HSE06+D3(BJ) predicts that a sheet of VMoNbS6 (Cm) (1 layer) (remark: doubtful: it includes the strain energy of another functional's geometry) has a formation enthalpy of -0.99 eV/atom. GGA-PBEsol gives a neutral Sc-on-Sn antisite in ScRuPtSn (I-4m2) (32-atom cell, from the pure elements) a formation energy E_f of -0.56 eV. r2SCANh predicts that α-NiMoO4 (No. 12) has a calculated widest gap in the density of states around EF of 3.809 eV, a calculated energy of the lowest unoccupied state relative to the highest occupied state of 3.809 eV and a maximum spin magnetic moment on a single atom of 1.716 Bohr magnetons. Experimentally, it has an optical gap of 2.81 eV (powder, UV-Vis diffuse reflectance) and an ordered moment of 1.62 μB (for Ni, 1.5 K, neutron powder diffraction). GGA-PBEsol predicts that Si substituting for As (site 1 of 2) in In2Al3PAs4 (I-4m2) (1 in 12) has a calculated widest gap in the density of states around EF of 0.834 eV and a calculated energy of the lowest unoccupied state relative to the highest occupied state of 0.000 eV.